Computed values

| Formula | Space group | Theory | Result | experimental value |
|---|---|---|---|---|
| alpha-Ca₂SiO₄ | P3̄m1, No. 164 | r2SCAN | formation energy per atom -3.22 eV per atom | Ca2SiO4 (β, P21/c): formation enthalpy -538 kcal/mol (single crystal, 298 K) |
| monoclinic Ca₂As₂O₇ | C2, No. 5 | r2SCAN | average volume per atom 14.4 Å3/atom | - |
| orthorhombic Co₁₃Pd₃ | Amm2, No. 38 | r2SCAN | formation energy per atom 0.07 eV per atom | - |
| tetragonal LaAuSb₂ | P4/nmm, No. 129 | r2SCAN+rVV10 | volumetric mass density 9.23 g cm⁻³; signed distance to the hull of all other phases (positive above) 30 meV atom⁻¹; cohesive energy per atom 4.28 eV per atom; D(E_F) 0.24 per eV per atom | - |
| orthorhombic Cu₂MgSiSeS₃ | Pmn2₁, No. 31 | r2SCAN | volumetric mass density 3.81 g cm⁻³; signed distance to the hull of all other phases (positive above) 17 meV atom⁻¹; cohesive energy per atom 3.98 eV per atom | - |
| BaS2 | C2/c | r2SCAN+rVV10 | bulk modulus 40 GPa | - |
| orthorhombic Hf₂NbAl(111) surface | Cmcm, No. 63 | r2SCAN | electron work function 3.68 eV | - |
| tetragonal MnCo₄Ge₆(111) surface | I4̄2m, No. 121 | r2SCAN | surface energy per unit area 1.43 J m-2 | - |
| tetragonal Cs₃AgF₆ | I4/mmm, No. 139 | HSE06 | calculated smallest direct band-gap energy E_g,dir 2.19 eV | - |
| monoclinic ZrSe₂Cl₂ | C2/m, No. 12 | HSE06 | calculated electronic band gap 1.69 eV | - |
| GeMoO2 | R-3m | r2SCAN | magnetization M 0.00 μB per atom | - |
| hexagonal TaCu₂ | P6/mmm, No. 191 | r2SCAN | volumetric mass density 12.68 g cm⁻³; signed distance to the hull of all other phases (positive above) 33 meV atom⁻¹; cohesive energy per atom 5.20 eV per atom; D(E_F) 0.30 per eV per atom | - |
| Hf6Co16Si7 | Fm-3m | r2SCAN | magnetization M 0.00 μB per atom | - |
| urea (CH₄ON₂) | P4̄2₁m, No. 113 | r2SCAN+rVV10 | formation energy per atom -0.57 eV per atom | formation enthalpy -333.4 kJ/mol, or -0.4319 eV/atom (298.15 K, oxygen-bomb combustion calorimetry) |
| tetragonal Ca₅Ni₃ | I4/mcm, No. 140 | r2SCAN | formation energy per atom 0.00 eV per atom | - |
| orthorhombic CuMnVO₄ | Cmcm, No. 63 | r2SCAN+U | volumetric mass density 4.76 g cm⁻³; signed distance to the hull of all other phases (positive above) 9 meV atom⁻¹ | - |
| cubic Ba₂CaSeO₆ | Fm3̄m, No. 225 | r2SCAN | magnetization M 0.00 μB per atom | - |
| orthorhombic SeO₃ | Ama2, No. 40 | HSE06 | calculated smallest direct band-gap energy E_g,dir 4.10 eV | - |
| tetragonal Sr₃Ni₂H₉ | I4/mmm, No. 139 | r2SCAN | formation energy per atom -0.48 eV per atom | - |
| γ-Ti₃O₅ | - | r2SCAN+U | formation energy per atom -3.21 eV per atom | Ti3O5 (α): formation enthalpy -2460 kJ/mol (298 K) |
| triclinic Sr₅Ti₅O₁₃ | P1̄, No. 2 | r2SCAN | magnetization M 0.17 μB per atom | - |
| trigonal La₃Ga₅TaO₁₄ | P321, No. 150 | r2SCAN | calculated electronic band gap 0.00 eV | - |
| orthorhombic ZrTa₂C₃(103) surface | Immm, No. 71 | r2SCAN | surface energy per unit area 1.72 J m-2 | - |
| cubic ThNiPb | F4̄3m, No. 216 | r2SCAN | volumetric mass density 11.37 g cm⁻³; signed distance to the hull of all other phases (positive above) -102 meV atom⁻¹; cohesive energy per atom 5.04 eV per atom | - |
| tetragonal SrCaPb₆ | P4/mmm, No. 123 | r2SCAN | bulk modulus 41 GPa | - |
| NbMn₂ Laves phase | - | r2SCAN | average volume per atom 14.7 Å3/atom | - |
| kesterite-type Ag₂ZnGeS₄ | - | HSE06 | calculated smallest direct band-gap energy E_g,dir 2.16 eV | Ag2ZnGeS4 (tetragonal, I-42m): band gap 2.5 eV |
| rhombohedral Zn₅Se₄S | R3m, No. 160 | r2SCAN+D3 | Debye-averaged speed of sound 2.71 km/s; max. P-wave velocity V_P over all directions 5.00 km/s; slowest speed of sound in any crystal direction 1.92 km/s; Z_ac (polycrystalline) 24.0 MRayl; Cahill–Watson–Pohl κ_L,min at T = 300 K 0.64 W/m·K | - |
| trigonal AgScSe₂ | P3̄m1, No. 164 | HSE06+D3 | average volume per atom 20.7 Å3/atom | - |
| monoclinic BaP₃ | P2₁/c, No. 14 | HSE06 | calculated smallest direct band-gap energy E_g,dir 2.21 eV | - |
| rhombohedral Sr₂NI | R3̄m, No. 166 | HSE06 | calculated smallest direct band-gap energy E_g,dir 2.89 eV | - |
| trigonal Mg₄V₂O₉ | P3̄c1, No. 165 | r2SCAN+U | magnetization M 0.00 μB per atom | - |